When monoclinic ZrS2 [C2/m, no. 12] is calculated with PBEsol (remark: doubtful), the static ε_r is 42.9. Measurements on ZrS2 (CdI2 type, P-3m1) find a static permittivity of 34.5 (in the basal plane, 298 K, infrared reflectance). We ran LDA on orthorhombic HgCd2S2Te [Imm2, no. 44] ((010) plane strained biaxially by -1.5%) and found that its lowest ω_opt(Γ) (< 0 if imaginary) is 28.74 cm⁻¹. When RhCuAl2 [Fm-3m] is calculated with r2SCAN, the volume is 13.2 Å³ per atom. When cubic Cr7V [Pm-3, no. 200] is calculated with HSE06, the average DOS within approximately ±0.4 eV of the Fermi level is 0.580 states/eV per atom, the largest normal-mode wavenumber at the simulation cell's Brillouin-zone center is 360.6 cm⁻¹ and the alloy formation energy referenced to the Pm-3n phases of chromium and vanadium is 10.10 meV per atom. We ran r2SCAN on orthorhombic Tl2KNaBr4 [Cmmm, no. 65] and found that its theoretical density is 4.728 g/cm³, its nearest-neighbor distance averaged over all atoms is 3.192 angstrom, its unit-cell edge length a is 9.247 angstrom, its unit-cell edge length b is 13.04 angstrom, its c lattice constant is 4.606 angstrom and its mean Tl–neighbor distance (6 nearest neighbors) is 3.265 angstrom. We ran MS-B86bl on tetragonal Au2MgSc [P4/mmm, no. 123] and found that its volume is 18.6 Å³ per atom. When rhombohedral IrV2C [R3m, no. 160] (-0.5% uniaxial strain parallel to [11-20]) is calculated with LDA, the average DOS within approximately ±0.2 eV of the Fermi level is 0.621 states/eV per atom and the avg. Fermi velocity v_F is 3.008 10⁵ m/s. We ran HSE06+D3(BJ) on HfPtSe3Te [P3m1] (+1.5% biaxial strain in the (0001) plane) and found that its strain energy per atom is 5.131 meV per atom and its half-trace of the in-plane stress tensor (compression negative) is 2.347 GPa. When hexagonal GaN is calculated with PET-OMat-S (machine-learned potential), the volume is 11.8 Å³ per atom. Experiment gives it a volume of 11.52 Å³/atom (diffraction). When tetragonal SnAg3 [I4/mmm, no. 139] is calculated with HSE06, the average DOS within approximately ±0.2 eV of the Fermi level is 0.244 states/eV per atom and the avg. Fermi velocity v_F is 10.18 10⁵ m/s. We ran SCAN+rVV10 on rock salt CaO [Fm-3m, no. 225] (at a pressure of 4 GPa) and found that its theoretical smallest direct gap is 4.492 eV. Measurements on CaO (NaCl structure, Fm-3m) at ambient pressure find a smallest direct gap of 6.88 eV (2 K, at X). We ran HSE06 on rhombohedral MnV3Ti2 [R-3m, no. 166] and found that its E_form is 0.15 eV atom⁻¹.